DFT results

cubic rubidium hexafluorotitanate (space group Fm-3m) by r2SCAN → lattice constant a 8.580 Å
Mo2CoB2 (space group Immm) by r2SCAN → lattice constant a 3.154 Å, lattice constant b 4.538 Å, lattice constant c 7.079 Å, density 8.930 g/cm³, mean distance to the nearest neighbour 2.087 Å, shortest distance between two atoms 1.867 Å [measured: a = 3.166, b = 4.568, c = 7.091 Å (powder XRD, on the paper's own axes)]